First-principles data

orthorhombic TiOF<sub>2</sub> (titanyl fluoride) [Cmcm] was studied in r²SCAN+rVV10, where its atomic volume equals 11.5 Å³ per atom.
Within rev-vdW-DF2, orthorhombic Cu<sub>3</sub>Sr<sub>2</sub>O<sub>5</sub> [Immm] is found to have an atomic volume of 14.2 Å³ per atom.
Within HSE06, rhombohedral CaSrS<sub>2</sub> [R-3m] is found to have an atomic volume of 25.3 Å³ per atom.
Within r²SCAN, monoclinic Fe<sub>2</sub>Ba<sub>2</sub>LiN<sub>3</sub> [C2/c] is found to have an electron effective mass m* of 2.40 m_e.
Within r²SCAN+rVV10, tetragonal Pb<sub>2</sub>ZnWO<sub>6</sub> (lead zinc tungstate) [I4mm] is found to have an atomic volume of 13.2 Å³ per atom.
tetragonal Bi<sub>2</sub>Pd (compare: structure) was studied in PBEsol, where its V<sub>PBEsol</sub> equals 24.10 Å³ per atom and its PBEsol formation enthalpy ΔH<sub>f</sub> at 0 K equals -0.237 eV per atom. Experiment gives it a volume of 24.46 Å³/atom (diffraction).
Within r²SCAN, Na2BeI4 [Pnma] is found to have a net magnetic moment μ of 0.00 μB per atom.
tetragonal AlInLa<sub>6</sub> [P4/mmm] was studied in r²SCAN+rVV10, where its net magnetic moment μ equals 0.00 μB per atom.
Zr10Sb6I [P-31m] was studied in r²SCAN+rVV10, where its ρ equals 7.78 g/cm³, its cohesive energy equals 5.36 eV per atom and its DOS at the Fermi level equals 0.705 per eV per atom.
Within HSE06, Li3CrO4 [Pmn21] is found to have a net magnetic moment μ of 0.12 μB per atom.
Within r²SCAN, of the electrons alone, orthorhombic NaK<sub>2</sub>BP<sub>2</sub> [Ibam] is found to have a refractive index of 2.654.
cubic barium metastannate [Pm-3m] was studied in r²SCAN, averaged at 300 K, where its mean hole effective mass m<sub>h</sub>* equals 1.94 m_e.